Computed values

At the r²SCAN level, a neutral Si-on-C antisite (next to 1 C) in GeSi8C3 in Pmm2 (24-atom cell) shows an electronic DOS in a window of about ±0.4 eV centered on the Fermi energy of 0.073 states/eV per atom.
At the GGA-PBEsol level, a neutral In vacancy (site 4 of 5) in Pd2Ni2AgIn5 in P3m1 (30-atom cell, from the pure elements) shows a defect formation energy of 2.2 eV.
At the GGA-PBEsol level, Ga substituting for Cu (site 1 of 2) in kesterite Cu2ZnSnSe4 in I-4 (1 in 8) (remark: doubtful) shows a substitutional energy of 0.4 eV.
At the r²SCAN+D3(BJ) level, the (110) surface plane of Rh<sub>2</sub>CuAl in #225 (6.3 Å slab) shows an electronic DOS in a window of about ±0.2 eV centered on the Fermi energy of 0.838 states/eV per atom.
At the HSE06+D3(BJ) level, a two-dimensional (2D) nanosheet of Bi<sub>5</sub>SbS<sub>3</sub>Te<sub>6</sub> in #8 (2-layer-thick film) (remark: doubtful) shows an ionization potential (IP) of 5.0 eV.
According to OFR2, the Ga<sub>Zn</sub> defect (6-fold site) in Nb<sub>6</sub>Zn<sub>7</sub> in #166 (on 1 of 28 sublattice sites) has an electronic DOS in a window of about ±0.4 eV centered on the Fermi energy of 0.623 states/eV per atom.
At the MACE-MPA-0 (machine-learned potential) level, TaMo<sub>3</sub>CN in #44 shows a cell volume per atom of 13 Å^3/atom.
At the PBEsol+SOC level, PuSb in Fm-3m shows a net magnetization of 2.3 μ_B/atom. In the lab, it shows a saturation moment per atom of 0.34 μB (single crystal, 5 K, SQUID magnetization).
At the r²SCAN level, Mo<sub>12</sub>PtSi<sub>3</sub> in #47 shows an electronic DOS in a window of about ±0.4 eV centered on the Fermi energy of 0.493 states/eV per atom.
According to EAM (force field), the (10-10) surface of Cu2Al in P-3m1 (14.2 Å film) (remark: doubtful: the cells may differ in a second way, such as a distortion that only some of them made, so their differences needn't come from the stated change) has a surface formation energy of 1.3 J m⁻².
At the WC level, U<sub>2</sub>Ni<sub>2</sub>In in #127 shows an electronic DOS in a window of about ±0.2 eV centered on the Fermi energy of 2.342 states/eV per atom, a spin polarization near E<sub>F</sub> of 68.89 % and a largest atomic spin magnetic moment of 1.062 μB.
At the vdW-DF3-opt2 level, the Y<sub>Sc</sub><sup>×</sup> defect in YSc<sub>2</sub>InN in #123 (30 atoms per supercell, pure elements as reference) (remark: doubtful: it includes the strain energy of another functional's geometry) shows a defect formation energy of 0.2 eV.
According to MACE-MPA-0 (machine-learned potential), the Va<sub>Cu</sub><sup>×</sup> defect (next to 2 Au and 10 Cu) in AuCu<sub>5</sub> in #189 (36-atom supercell, Cu-rich conditions) has a defect formation energy of 0.9 eV.
According to HSE, the (110) surface plane of Ta<sub>3</sub>Nb<sub>2</sub>Au in #123 (9.4 Å slab) has an electron work function of 4.7 eV.
At the BEEF-vdW level, the (010) surface plane of La<sub>2</sub>MnNiO<sub>6</sub> in #14 (10.8 Å slab) shows a net magnetization of 0.5 μ_B/atom.
At the r²SCAN level, the Ca<sub>La</sub> defect (8-fold site) in SrMg<sub>4</sub>La<sub>5</sub> in #123 (on 1 of 20 sublattice sites) shows an electronic DOS in a window of about ±0.4 eV centered on the Fermi energy of 1.103 states/eV per atom.